{"compound": "Mg2LaAg", "space_group": "F-43m", "system": "Al substituting for Mg (next to 4 Ag and 4 Mg), 1 in 16", "method": "r²SCAN", "cell parameter a [Å]": 7.295, "average nearest-neighbor distance at the 8-coordinate dopant site [Å]": 3.142, "volume change per atom [%]": -1.126}
{"compound": "hexagonal nickel sulphide", "system": "P substituting for S, under -1.5% of biaxial strain in the (0001) plane, 8.33% P", "method": "GGA-PBEsol", "cell parameter a [Å]": 3.355, "length of lattice vector c [Å]": 5.148, "average nearest-neighbor distance at the 6-coordinate dopant site [Å]": 2.265, "volume change per atom [%]": -0.131}
{"compound": "KOsOCl4", "space_group": "C2/m", "method": "r²SCAN+D3(BJ)", "cell parameter a [Å]": 12.19, "lattice constant b [Å]": 3.692, "length of lattice vector c [Å]": 7.242, "crystallographic density D_x [g/cm3]": 4.153, "mean NN distance [Å]": 2.313, "interaxial angle β in the conventional cell [deg]": 108.3}
{"compound": "Ta4VC4", "space_group": "I4/m", "method": "r²SCAN", "cell parameter a [Å]": 6.897, "length of lattice vector c [Å]": 4.459, "crystallographic density D_x [g/cm3]": 12.88, "mean NN distance [Å]": 2.102, "V–neighbour distance averaged over the 4 closest atoms [Å]": 2.129}
{"compound": "Nb5Se4", "space_group": "I4/m", "system": "Li substituting for Nb (7-fold site), 1 in 15", "method": "r²SCAN", "cell parameter a [Å]": 9.899, "length of lattice vector c [Å]": 3.495, "average nearest-neighbor distance at the 7-coordinate dopant site [Å]": 2.696, "volume change per atom [%]": 0.433}
{"compound": "MgCdSSe", "space_group": "Pm", "system": "As substituting for S (next to 3 Cd and 1 Mg), 1 in 8", "method": "r²SCAN", "cell parameter a [Å]": 5.927, "lattice constant b [Å]": 4.183, "length of lattice vector c [Å]": 8.362, "average nearest-neighbor distance at the 4-coordinate dopant site [Å]": 2.584, "volume change per atom [%]": 0.928}
{"compound": "VMo7", "space_group": "P4/mmm", "system": "Fe substituting for Mo (site 2 of 4), 1 in 28", "method": "GGA-PBEsol", "cell parameter a [Å]": 4.385, "length of lattice vector c [Å]": 6.195, "average nearest-neighbor distance at the 8-coordinate dopant site [Å]": 2.656, "volume change per atom [%]": -0.813}
{"compound": "MnAsS4", "system": "freestanding sheet", "method": "r²SCAN", "cell parameter a [Å]": 3.401, "lattice constant b [Å]": 5.952, "thickness excluding van der Waals radii [Å]": 2.720}
{"compound": "Ta2MoPd", "space_group": "P4/mmm", "method": "r²SCAN", "cell parameter a [Å]": 3.255, "length of lattice vector c [Å]": 6.263}
{"compound": "Co3Ag2Cu3", "space_group": "Cm", "method": "r²SCAN", "cell parameter a [Å]": 8.998, "lattice constant b [Å]": 2.647, "length of lattice vector c [Å]": 8.938}
{"compound": "HfFeGe", "space_group": "I4/mmm", "method": "GGA-PBEsol", "cell parameter a [Å]": 3.744, "length of lattice vector c [Å]": 13.12, "crystallographic density D_x [g/cm3]": 11.09, "mean NN distance [Å]": 2.545, "closest atom–atom distance [Å]": 2.465}
{"compound": "WPd12Sn3", "space_group": "P4/mmm", "method": "r²SCAN", "cell parameter a [Å]": 3.966, "length of lattice vector c [Å]": 16.00}
{"compound": "Au2Ag2SnBi", "space_group": "I4mm", "method": "r²SCAN", "cell parameter a [Å]": 4.182, "length of lattice vector c [Å]": 14.59}
{"compound": "Y4AlS3", "space_group": "Cmmm", "system": "Cd substituting for Al, 1 in 4", "method": "r²SCAN", "cell parameter a [Å]": 8.173, "lattice constant b [Å]": 11.40, "length of lattice vector c [Å]": 3.911, "average nearest-neighbor distance at the 6-coordinate dopant site [Å]": 2.919, "volume change per atom [%]": 0.284}
{"compound": "Ga4Al4N7As", "space_group": "Cm", "system": "Zn substituting for Al (site 1 of 4), 1 in 8", "method": "r²SCAN", "cell parameter a [Å]": 22.14, "lattice constant b [Å]": 3.187, "length of lattice vector c [Å]": 5.707, "average nearest-neighbor distance at the 4-coordinate dopant site [Å]": 2.020, "volume change per atom [%]": 0.210}
{"compound": "Sc4InAlN6", "space_group": "Pmm2", "method": "HSE", "cell parameter a [Å]": 3.146, "lattice constant b [Å]": 4.481, "length of lattice vector c [Å]": 9.397}
{"compound": "LiBi3O4At2", "space_group": "C2", "system": "N substituting for O, 1 in 12", "method": "r²SCAN", "cell parameter a [Å]": 5.605, "lattice constant b [Å]": 14.30, "length of lattice vector c [Å]": 5.600, "average nearest-neighbor distance at the 4-coordinate dopant site [Å]": 2.171, "volume change per atom [%]": 2.614}
{"compound": "MoW2O8", "space_group": "Amm2", "system": "Nb substituting for W (7-fold site), 1 in 6", "method": "r²SCAN", "cell parameter a [Å]": 3.787, "lattice constant b [Å]": 6.536, "length of lattice vector c [Å]": 10.19, "average nearest-neighbor distance at the 7-coordinate dopant site [Å]": 2.048, "volume change per atom [%]": 0.626}
{"compound": "Ni4AlGe", "space_group": "Pmc21", "system": "Tl substituting for Al, 1 in 4", "method": "r²SCAN", "cell parameter a [Å]": 3.804, "lattice constant b [Å]": 7.367, "length of lattice vector c [Å]": 5.030, "average nearest-neighbor distance at the 10-coordinate dopant site [Å]": 2.595, "volume change per atom [%]": 3.686}
{"compound": "Cd6ZnS4Se3", "space_group": "R3m", "system": "P substituting for S (site 3 of 4), 1 in 12", "method": "r²SCAN", "cell parameter a [Å]": 4.167, "length of lattice vector c [Å]": 72.51, "average nearest-neighbor distance at the 4-coordinate dopant site [Å]": 2.502, "volume change per atom [%]": 0.017}
{"compound": "InAlPSb", "space_group": "Cc", "system": "Te substituting for Sb, 1 in 8", "method": "r²SCAN", "cell parameter a [Å]": 8.588, "lattice constant b [Å]": 8.544, "length of lattice vector c [Å]": 7.257, "average nearest-neighbor distance at the 4-coordinate dopant site [Å]": 2.838, "volume change per atom [%]": 0.724}
{"compound": "Hg3AsS4Br", "space_group": "P63mc", "system": "Au substituting for Hg, 1 in 12", "method": "r²SCAN", "cell parameter a [Å]": 7.499, "length of lattice vector c [Å]": 9.689, "average nearest-neighbor distance at the 3-coordinate dopant site [Å]": 2.404, "volume change per atom [%]": -0.356}
{"compound": "Ca2AgGa5", "space_group": "P21/m", "method": "GGA-PBEsol", "cell parameter a [Å]": 4.234, "lattice constant b [Å]": 9.122, "length of lattice vector c [Å]": 8.592}
{"compound": "CeSeH", "space_group": "P63/mmc", "method": "GGA-PBEsol", "cell parameter a [Å]": 3.956, "length of lattice vector c [Å]": 7.748, "measured": "a = 4.064 Å"}